Computed values

According to GGA-PBEsol, Zr3Si3P8 (space group P-6) (at 15 GPa) has a calculated E<sub>gap</sub> of 0.00 eV.
At the GGA-PBE level, MoHfPbO<sub>6</sub> (space group F-43m) shows a calculated E<sub>gap</sub> of 1.35 eV.
According to PBE+D3, ordered In0.5Ga0.25Al0.25Sb (space group Pmm2, orthorhombic) (under uniaxial strain of -3% in the [010] direction) has a calculated E<sub>gap</sub> of 0.00 eV.
At the DFT-LDA level, cubic ZrCdO<sub>3</sub> (using the CaZrO<sub>3</sub> cell parameters) shows a calculated E<sub>gap</sub> of 0.00 eV.
At the DFT-LDA level, Ta<sub>3</sub>WSi<sub>2</sub>Ge<sub>2</sub> (space group Pm) shows a calculated E<sub>gap</sub> of 0.00 eV.
Experiment gives unstrained ZnS (zinc blende, F-43m) a band gap of 3.7 eV. According to GGA-PBE, cubic ZnS (+3% (001) biaxial strain, out-of-plane dimension fixed) has a calculated E<sub>gap</sub> of 1.72 eV.
According to WC, CoNiGe2 (space group Pmc21) (+2% biaxial strain in the (100) plane) has a calculated E<sub>gap</sub> of 0.00 eV.
At the GGA-PBEsol level, Co<sub>7</sub>Fe<sub>3</sub>Mn<sub>2</sub> (space group Fmmm) (remark: doubtful) shows a calculated E<sub>gap</sub> of 0.00 eV.
At the GLLB-SC level, ZrHfO<sub>4</sub> (space group Pmmn) ((001)-plane biaxial strain: -2%) shows a calculated E<sub>gap</sub> of 7.48 eV.
According to HSE06@PBE, Ba2HgGa2O6 (space group R-3m) has a calculated E<sub>gap</sub> of 2.14 eV.
Experiment gives CdS (F-43m) a band gap of 2.42 eV (sphalerite, 298 K). At the PBE+D3+SOC level, zinc-blende CdS (space group F-43m) shows a calculated E<sub>gap</sub> of 1.12 eV.
At the HSE06@PBE level, tetragonal SrC<sub>2</sub> (+3% strain along the [001] axis, no transverse cell relaxation) shows a calculated E<sub>gap</sub> of 2.94 eV.
In experiments on ZnGeN2 (beta-NaFeO2-type orthorhombic, Pna21), the band gap is 3.4 eV (powder, UV-vis diffuse reflectance). According to HSEsol, ZnGeN<sub>2</sub> (space group R3m) has a calculated E<sub>gap</sub> of 0.24 eV.
When unstrained AlN (zincblende, F-43m) is measured, the band gap is 5.34 eV. At the PBE0 level, zinc-blende AlN (using the GaN cell parameters) shows a calculated E<sub>gap</sub> of 5.20 eV.
In the lab, Ga0.75In0.25Sb (alloy, F-43m) shows a band gap of 0.5 eV (polycrystal, 300 K, electrical and optical). At the rSCAN level, Ga<sub>3</sub>InSb<sub>4</sub> (space group Pmm2) shows a calculated E<sub>gap</sub> of 0.00 eV.
In experiments on unstrained LaAlO3 (amorphous), the band gap is 5.6 eV. At the HSE06@PBE level, cubic LaAlO3 (space group Pm-3m) (+1.6% biaxial strain in the (001) plane) shows a calculated E<sub>gap</sub> of 4.87 eV.
Measurements on Ga2PAs (alloy, F-43m) find a band gap of 2.0 eV (300 K). According to GW (G0W0@PBE), CuAu-ordered Ga<sub>2</sub>PAs has a calculated E<sub>gap</sub> of 1.67 eV.
When Ge2SSe (alloy, Pnma) at ambient pressure is measured, the band gap is 1.38 eV (polarised absorption and photoreflectance). At the rSCAN level, Ge2SSe (space group R-3m) (at 0.5 GPa) shows a calculated E<sub>gap</sub> of 0.00 eV.
According to vdW-DF-cx, VCrLa<sub>2</sub>O<sub>6</sub> (space group P4/mmm) has a calculated E<sub>gap</sub> of 0.00 eV.
According to HSE06@PBE, ZrPbO<sub>3</sub> (space group Amm2) (under +1.12% shear between [001] and [010]) has a calculated E<sub>gap</sub> of 3.64 eV.
At the HSE06@PBE level, AlIn<sub>2</sub>N<sub>3</sub> (space group Imm2) (-2.4% axial strain in the [001] direction) shows a calculated E<sub>gap</sub> of 1.64 eV.
According to GGA-PBEsol, MgPbSSe (space group R3m) has a calculated E<sub>gap</sub> of 0.67 eV.
According to GW (G0W0@PBE), BeZnSeTe (space group P3m1) has a calculated E<sub>gap</sub> of 2.18 eV.
Experiment gives unstrained InN (wurtzite, P63mc) a band gap of 0.7 eV (298 K, approximate). According to DFT-LDA, wurtzite InN (space group P6<sub>3</sub>mc) ((11-20)-plane biaxial strain: +0.5%) has a calculated E<sub>gap</sub> of 0.00 eV.